Simulation summary

## cubic Mn₂CoGe [F4̄3m], at 12 GPa
DFT-r2SCAN results
remark: doubtful: the cells may be in different spin or electronic states, so their differences needn't come from the stated change
change in volume: -14.58 %

## orthorhombic YTaN₂O [Fmmm]
DFT-HSE06 results
calculated smallest direct gap: 1.816 eV
experimental value: YTaN2O (alloy, Pnma): band gap = 2.1 eV (diffuse reflectance)

## rhombohedral TaWTi₃C₅ [R3m]
PET-MAD-S 1.6 (machine-learned potential) results
lowest optical phonon at the zone centre (negative if imaginary): 68.36 cm⁻¹

## trigonal Ta₂W₃Co₄ [P3̄m1], same cell size and shape as Ta₂W₃Mo₄
DFT-r2SCAN results
calculated band gap: 0.00 eV

## Li3AgLu4S8 [P-3m1]
DFT (LDA) results
electron effective mass: 0.36 electron masses

## trigonal MgCu₅S₃Te₃ [P3m1]
PET-OMAD-S (machine-learned potential) results
bulk modulus: 67 GPa

## NiPdIn2 [Pmm2], +0.5% biaxial strain in the (001) plane
DFT-r2SCAN results
density of states within about 0.4 eV of the Fermi level: 0.397 states/eV per atom
energy relative to the unstrained cell: 0.527 meV/atom
mean in-plane stress, positive in tension: 0.921 GPa

## orthorhombic SrYAgSe₃ [Cmcm]
DFT-PBEsol results
volume: 24.7 Å³ per atom

## FeCo2Pt4Ni [P2/m]
PBEsol+DMFT results
largest lasting moment of a d shell in the paramagnet: 2.634 μB
largest instantaneous moment of a d shell: 2.860 μB

## cubic RhLi₇ [Fm3̄m], shear strain of +3.38% between the [001] and [110] directions
rSCAN results
density of states within about 0.2 eV of the Fermi level: 0.368 states/eV per atom
energy relative to the unstrained cell: 1.152 meV/atom
shear stress: 0.659 GPa

## triclinic C₁₀H₅ClO₃ [P1̄]
optB88-vdW results
calculated band gap: 2.31 eV

## tetragonal MgTaPd₆ [P4/mmm]
DFT-r2SCAN results
bulk modulus: 173 GPa

## Nb3HfSi2Sn2 [P-6m2]
PET-OMat-S (machine-learned potential) results
formation energy: -0.28 eV per atom

## tetragonal Ba₂Fe₂O₅ [P4/mmm], spin spiral, turn angle 90°
DFT-r2SCAN results
remark: doubtful
energy relative to the parallel start: -100.3 meV per Fe atom

## trigonal Hg₅ZnS₂Te₄ [P3m1], uniaxially strained by +1% along [11̄00]
DFT-PBEsol results
volume: 30.4 Å³ per atom

## tetragonal Pb₃Cd₂S₅ [I4/mmm], (100) plane strained biaxially by -1.5%
DFT-HSE06 results
calculated smallest direct gap: 1.101 eV
hole mass (harmonic mean over directions): 0.254 m_e
energy relative to the unstrained cell: 3.933 meV/atom
mean in-plane stress, positive in tension: -1.763 GPa